Q: What does optPBE-vdW give for PdGeS (space group Pca2₁) (+0.75% equibiaxial strain in (010))?
A: The theoretical band gap is 0.00 eV.

Task: estimate the r2SCAN result for FeCoB₂ (space group P1) (remark: doubtful: it includes the strain energy of another functional's geometry).
Answer: formation energy -0.22 eV/atom

Q: What does r2SCAN give for KBaMo₆S₆ (space group P-6)?
A: The ρ is 5.359 g/cm^3, the average nearest-neighbor distance is 2.630 Å, the lattice constant a is 8.739 Å, the length of lattice vector c is 4.424 Å and the average distance from the S site to its 4 nearest neighbors is 2.569 Å.

Task: estimate the r2SCAN result for PuTl3 (space group Pm-3m) (+4.5% biaxial strain in the (111) plane, other dimensions held).
Answer: density of states N(E) averaged over approximately E_F ± 0.4 eV 1.285 states/eV per atom and maximum local spin moment 5.575 Bohr magnetons

Q: What does HSE06+D3 give for C₃H₇NO₂ (space group P-1) (at a pressure of 2 GPa)?
A: The ρ is 1.467 g/cm^3, the average nearest-neighbor distance is 1.113 Å, the smallest first-neighbour distance of hydrogen is 1.013 Å, the maximum first-shell bond length around hydrogen is 1.089 Å and the volume change is -13.78 %.

Task: estimate the TASK result for Sr2ZnH6 (space group I4/mmm).
Answer: theoretical band gap 2.53 eV

Task: estimate the evGW0@r²SCAN result for Rb₂TeBr₂Cl₂I₂ (space group C2/m) (uniaxially strained by -1.5% along [010]).
Answer: theoretical minimum direct energy gap 3.904 eV

Q: What does GAM give for Ti6AlGa2N3 (space group C2/m) (on the lattice of Zr6AlGa2N3)?
A: The density of states N(E) averaged over approximately E_F ± 0.4 eV is 0.694 states/eV per atom.

Task: estimate the r2SCAN result for NbRu₄Mo (space group C2/m).
Answer: average distance from the Ru site to its 8 nearest neighbors 2.715 Å

Q: What does r2SCAN give for Fe₃In₂ (space group R-3m) (remark: doubtful: it includes the strain energy of another functional's geometry)?
A: The formation energy is 0.14 eV/atom.

Task: estimate the r²SCAN+D3(BJ) result for WTi₂S₂Se₄ (space group P3m1) (-3% equibiaxial strain in (0001)).
Answer: average volume per atom 20.1 Å³ per atom

Task: estimate the HSE06 result for CaO₂ (space group C2/c).
Answer: theoretical band gap 5.40 eV

Q: What does r²SCAN+D3(BJ) give for Hg4Se3S (space group Cc)?
A: The onset energy of strong light absorption (abs. coeff. 10/μm) is 2.363 eV, the index of refraction n for 589 nm light is 3.553, the index of refraction n for 193 nm light is 1.224 and the imaginary part of the refractive index at 193 nm is 1.905.

Task: estimate the PET-OMat-S (machine-learned potential) result for Hf₃PdCoCuAl₃ (space group P-6) (remark: without LO-TO splitting).
Answer: highest phonon wavenumber at q = 0 (without LO–TO splitting) 311 cm⁻¹

Task: estimate the MACE-MPA-0 (machine-learned potential) result for Sr₃AsClBr₂ (space group P4/mmm).
Answer: C44 12.82 GPa, ν_VRH 0.231, longitudinal wave velocity of the polycrystalline aggregate 3.935 km/s, v_t (polycrystal) 2.326 km/s and θ_D from elastic constants 235.0 K

Task: estimate the PBEsol result for Li2NiBr5 (space group Cm) (+1.6% biaxial strain in the (010) plane, other dimensions held).
Answer: net magnetization 0.00 μB/atom

Task: estimate the PBE+U result for NaCdVO4 (space group Cmcm).
Answer: lattice constant a 5.950 Å, unit-cell edge length b 9.312 Å and length of lattice vector c 7.132 Å
In the lab, it shows a = 5.788, b = 9.125, c = 6.99 Å (diffraction, on the paper's own axes).

Q: What does r2SCAN give for Pd₅CuCd₄ (space group P4/mmm) (uniaxially strained by +4.5% along [110])?
A: The density of states N(E) averaged over approximately E_F ± 0.2 eV is 0.323 states/eV per atom, the strain energy is 10.93 meV per atom and the axial stress under uniaxial loading (tensile positive) is 3.470 GPa.

Task: estimate the HSE06 result for CdHg₂Zn₂S₅ (space group R3m).
Answer: formation energy -0.62 eV/atom

Q: What does PBEsol give for PdCu₂Sn₄ (space group R-3m)?
A: The formation energy is -0.18 eV/atom.

Task: estimate the r²SCAN+D3(BJ) result for HfZr₃S₈ (space group C2/m) ([010], [100] shear strain component = +3.6%).
Answer: theoretical minimum direct energy gap 1.268 eV

Q: What does PBEsol give for Au3In4Sn (space group P4mm)?
A: The formation energy is -0.09 eV/atom.

Task: estimate the r2SCAN result for Au5Al2 (space group C2/c) (on the lattice of Cd5Al2).
Answer: average nearest-neighbor distance 2.631 Å and average distance from the Au site to its 12 nearest neighbors 3.148 Å

Q: What does PET-OMat-S (machine-learned potential) give for Zr₂HfCu₃ (space group P4/mmm)?
A: The formation energy is -0.12 eV/atom.